Simulation summary

r²SCAN+SOC run on NiCrF6 [R-3], on the lattice of NiMoF6 finished: magnetic moment per atom = 0.0 Bohr magnetons per atom
r²SCAN run on wolframite nickel tungstate, +0.75% biaxial strain in the (010) plane (remark: not the ground state) finished: magnetic moment per atom = 0.3 Bohr magnetons per atom
HSE06 run on hafnium ruthenium nitride (HfRu₃N₄) [No. 221] finished: magnetic moment per atom = 0.3 Bohr magnetons per atom
MS-PBEl run on calcium iron silver oxide (Ca₂FeAgO₆) [No. 148], on the lattice of Sr2FeAgO6 finished: magnetic moment per atom = 0.4 Bohr magnetons per atom
PBEsol0 run on Cs₂MoOF₅ [No. 107], -3.6% biaxial strain in the (001) plane finished: magnetic moment per atom = 0.1 Bohr magnetons per atom
r²SCAN run on Heusler Co₂MnSb [No. 225], at 3 GPa finished: magnetic moment per atom = 1.5 Bohr magnetons per atom
MN15-L run on MnNiO2 [Cmmm], at 12 GPa (remark: doubtful) finished: magnetic moment per atom = 1.6 Bohr magnetons per atom
PBEsol run on MoPt3 [Pm-3m] finished: magnetic moment per atom = 0.4 Bohr magnetons per atom
r²SCAN run on intermetallic MnIr₃ [No. 221] finished: magnetic moment per atom = 0.6 Bohr magnetons per atom
HSEsol run on terbium ruthenium boride (TbRu₂B₂) [No. 139], -0.5% uniaxial strain along [110] finished: magnetic moment per atom = 1.2 Bohr magnetons per atom
AM05 run on barium nickel lead oxide (BaNi₂Pb₂O₇) [No. 139], on the lattice of BaNi2Sn2O7 finished: magnetic moment per atom = 0.2 Bohr magnetons per atom
PBEsol run on intermetallic VAu₂ [No. 139] (remark: not the ground state) finished: magnetic moment per atom = 0.5 Bohr magnetons per atom
r²SCAN run on TlNiF6 [R-3] finished: magnetic moment per atom = 0.1 Bohr magnetons per atom
LDA+U run on ZrVBr6 [P-31m], at 1.5 GPa finished: magnetic moment per atom = 0.0 Bohr magnetons per atom
HSE06 run on intermetallic CrAu₃ [No. 221] finished: magnetic moment per atom = 1.2 Bohr magnetons per atom
HSE06 run on Mn₃Mg₂STe₄ [No. 160] (remark: not the ground state) finished: magnetic moment per atom = 1.5 Bohr magnetons per atom
PBEsol run on CrFeCoGe [F-43m] (remark: doubtful) finished: magnetic moment per atom = 0.6 Bohr magnetons per atom; vs measured: saturation moment per atom = 0.75 μB (polycrystal, 5 K, M(H) in a PPMS)
LDA run on intermetallic InScTi₂Ag₂ [No. 107] finished: magnetic moment per atom = 0.0 Bohr magnetons per atom
HSE12s run on intermetallic ZnNi₂Cu₃ [No. 191], on the lattice of MgNi2Cu3 finished: magnetic moment per atom = 0.3 Bohr magnetons per atom
r²SCAN+rVV10 run on lead nickel fluoride (Pb₂NiF₆) [No. 147], on the lattice of Sn2NiF6 finished: magnetic moment per atom = 0.2 Bohr magnetons per atom
AM05 run on CuAl2-type iron digermanide, at 6 GPa finished: magnetic moment per atom = 0.4 Bohr magnetons per atom
LDA run on intermetallic CoAg₅ [No. 123] finished: magnetic moment per atom = 0.3 Bohr magnetons per atom
r²SCAN run on barium lanthanum cobalt oxide (BaLaCoO₄) [No. 107] finished: magnetic moment per atom = 0.4 Bohr magnetons per atom
PBEsol run on intermetallic Ni₃Zn [No. 123] finished: magnetic moment per atom = 0.2 Bohr magnetons per atom
WC run on intermetallic Co₄Pt [No. 87] finished: magnetic moment per atom = 1.4 Bohr magnetons per atom
PBEsol+SOC run on ilmenite-type manganese metagermanate finished: magnetic moment per atom = 0.0 Bohr magnetons per atom
r²SCAN run on silver ferrite (AgFeO₂) [No. 122] finished: magnetic moment per atom = 0.0 Bohr magnetons per atom
LDA+SOC run on molybdenum tin oxide (MoSnO₂) [No. 12] finished: magnetic moment per atom = 0.0 Bohr magnetons per atom
LDA run on VHf2S2Se4 [C2], on the lattice of SnHf2S2Se4 finished: magnetic moment per atom = 0.1 Bohr magnetons per atom
optPBE-vdW run on Mn5Ge [P-3m1] (remark: doubtful) finished: magnetic moment per atom = 0.5 Bohr magnetons per atom
LAK run on TiTa₂CN₂ [No. 156] finished: magnetic moment per atom = 0.1 Bohr magnetons per atom
HSE06 run on Cs₂MnCl₄Br₂ [No. 139] finished: magnetic moment per atom = 0.3 Bohr magnetons per atom